Within PBE+U, VCaNaO4 [#63] is found to have a V/N of 14.4 Å3/atom. Experiment gives it a volume of 13.80 Å³/atom (diffraction).
NbWSe4 [P-6m2] (-2.4% biaxial strain in the (0001) plane) was studied in GFN1-xTB (tight binding), where its V/N equals 17.6 Å3/atom.
AlNb [#166] was studied in DFT (PBE), where its V/N equals 17.4 Å3/atom.
Within DFT (PBEsol), Hf2MgO5 [#63] ((010) plane strained biaxially by +0.5%) is found to have a V/N of 13.1 Å3/atom.
InAu3Ge4 [#164] was studied in PET-MAD-S 1.6 (machine-learned potential), where its V/N equals 20.8 Å3/atom.
Within SevenNet-l3i5 (machine-learned potential), Tl [P63/mmc] is found to have a V/N of 31.2 Å3/atom. When it is measured, the volume is 28.57 Å³/atom (297 K, diffraction).
BaMoP2O8 [C2/m] (-1% uniaxial strain along [001]) was studied in DFT (PBEsol), where its V/N equals 14.2 Å3/atom. In the lab, unstrained BaMoP2O8 (C2/m) shows a volume of 14.06 Å³/atom (diffraction).
Within DFT (PBEsol), beta-SbO2 [#15] ([100] axis strained uniaxially by +3%) is found to have a V/N of 13.0 Å3/atom. As measured, unstrained SbO2 (C2/c) has a volume of 12.66 Å³/atom (diffraction).
SnTiBa2O6 [#123] ((001) plane strained biaxially by +4.5%) was studied in PET-OMat-S (machine-learned potential), where its V/N equals 14.8 Å3/atom.
Sc2GaN3 [#156] was studied in DFT (PBE), where its V/N equals 13.6 Å3/atom.
Ga3In4P5As2 [#160] was studied in PET-OMAD-S (machine-learned potential), where its V/N equals 23.9 Å3/atom.
InNa5S4 [#11] ((010) plane strained biaxially by +0.75%) was studied in PET-MAD-S 1.6 (machine-learned potential), where its V/N equals 23.4 Å3/atom.
CuNi2Co [#99] ((001) plane strained biaxially by -3%) was studied in DFT (PBE), where its V/N equals 10.9 Å3/atom.
Within DFT (PBE), cubic ScPb2TaO6 [Fm-3m] is found to have a V/N of 13.8 Å3/atom.
Ti2SiGe [#51] was studied in DFT (PBEsol), where its V/N equals 16.9 Å3/atom.
Within DFT (PBE), ZnBaOSe [#6] ((001) plane strained biaxially by +3%) is found to have a V/N of 23.8 Å3/atom.
Within DFT-LDA, Sn2CaBaO6 [#123] ((001) plane strained biaxially by -0.8%) is found to have a V/N of 13.0 Å3/atom.
Within DFT (PBEsol), Ru2CoHf3B3 [#38] ((100) plane strained biaxially by +1%) is found to have a V/N of 12.4 Å3/atom.
TaWC2 [#123] was studied in DFT-LDA, where its V/N equals 10.4 Å3/atom.
Sn3C2Ge [#44] was studied in optB88-vdW, where its V/N equals 20.9 Å3/atom.
Within PET-OMat-S (machine-learned potential), GaIn3PAs3 [#25] is found to have a V/N of 27.4 Å3/atom.
Within DFT (PBEsol), ilmenite SnCdO3 [#148] is found to have a V/N of 13.1 Å3/atom.
Within SevenNet-l3i5 (machine-learned potential), Pb2Cd2AgAu [#22] (remark: doubtful: it relaxed to a cell whose proportions differ from the given one's by over 8%) is found to have a V/N of 25.0 Å3/atom.
Within DFT (PBEsol), WHfN2 [#187] is found to have a V/N of 10.8 Å3/atom.